Computed values

formula & space group & system & method & remark & net magnetic moment μ [Bohr magnetons per atom] & measured \\
\hline
Co3Gd2Ge5 & Ibam, no. 72 & - & PBE+U & - & 1.36 & - \\
CdI2-type FeBr2 & - & - & LAK & - & 1.33 & saturation moment per atom 1.416 μB (in a saturating field, 4.2 K, magnetization above the metamagnetic transition at 3.15 T) \\
Pt2Pd2Fe3Mn & P4mm, no. 99 & - & PBEsol & - & 1.78 & - \\
CoInSr3O6 & R-3c, no. 167 & - & r2SCAN & - & 0.00 & - \\
AgCo4Rh & P-6, no. 174 & +1.5% isotropic strain within the (10-10) plane & PBE & - & 1.31 & - \\
calcite-type TiBO3 & R-3c & - & AM05 & - & 0.20 & - \\
Co4Ni3Cu & Pmmm & - & LDA & - & 1.03 & - \\
V3AlO6 & R3, no. 146 & - & BLYP & - & 0.60 & - \\
antiperovskite AlGd3C & - & -0.5% isotropic strain within the (001) plane & LDA & - & 4.25 & - \\
Pt5La3EuAs8 & Amm2, no. 38 & - & PBE+U & - & 0.41 & - \\
Cd2Cr2MnO8 & Cm & - & PBE+U & - & 0.54 & - \\
CrI2 & P21 & - & vdW-DF-C09 & - & 0.00 & - \\
L10 PdNi & - & - & r2SCAN & - & 0.60 & - \\
VSe2 & P-3m1, no. 164 & in the HfSe2 lattice & HSE06 & - & 0.33 & - \\
Sr4Sc2Ni2O9 & Fmmm & - & PBE+U & - & 0.00 & - \\
Hf3VS8 & P-3m1 & +2% biaxial strain in the (0001) plane & rVV10 & - & 0.08 & - \\
Ni3TeO6 & R3, no. 146 & in the ferromagnetic phase & PBE+U & - & 0.60 & - \\
SnCr2V & Fm-3m, no. 225 & - & LDA & doubtful & 0.74 & - \\
NiCu2Se3 & P-6m2, no. 187 & pressurized to 3 GPa & PBE & doubtful & 0.10 & - \\
VWZr2O8 & Cmmm, no. 65 & -1% isotropic strain within the (001) plane & PBEsol & - & 0.25 & - \\
Zr2Co4Si5 & Ibam, no. 72 & - & PBE & - & 0.00 & - \\
FeNi2 & Cmcm & - & PBE & - & 1.33 & FeNi2 (alloy, Fm-3m): saturation moment per atom 1.444 μB (2 K, SQUID) \\
Heusler InFeCo2 & Fm-3m, no. 225 & - & LAK & - & 1.40 & - \\
VSSe & - & sheet, on the lattice of MoSSe & HSEsol & - & 0.33 & - \\
ZnMnAsBr & P3m1, no. 156 & pressurized to 4 GPa & PW91 & - & 1.06 & - \\
Ni4PtCoFe4 & Pm, no. 6 & +1.5% isotropic strain within the (001) plane & PBE & - & 1.55 & - \\
TaVO4 & P-421m & - & LDA & - & 0.33 & - \\
FeCsS2 & Immm, no. 71 & uniaxial [010] strain of +1.5% & r2SCAN+rVV10 & - & 0.00 & - \\
SrMnBi2 & I-4m2 & +2.25% uniaxial strain along [110] & B3LYP & - & 0.00 & - \\
β-Co & - & - & PBE & - & 1.70 & saturation moment per atom 1.7 μB (fcc, bulk phase value) \\
FeTlO3 & R-3c, no. 167 & - & LDA & - & 0.66 & - \\
Sn2CoMnO6 & R3, no. 146 & biaxially strained by +3% in the (0001) plane, cell otherwise fixed & PBE & not the ground state & 0.79 & - \\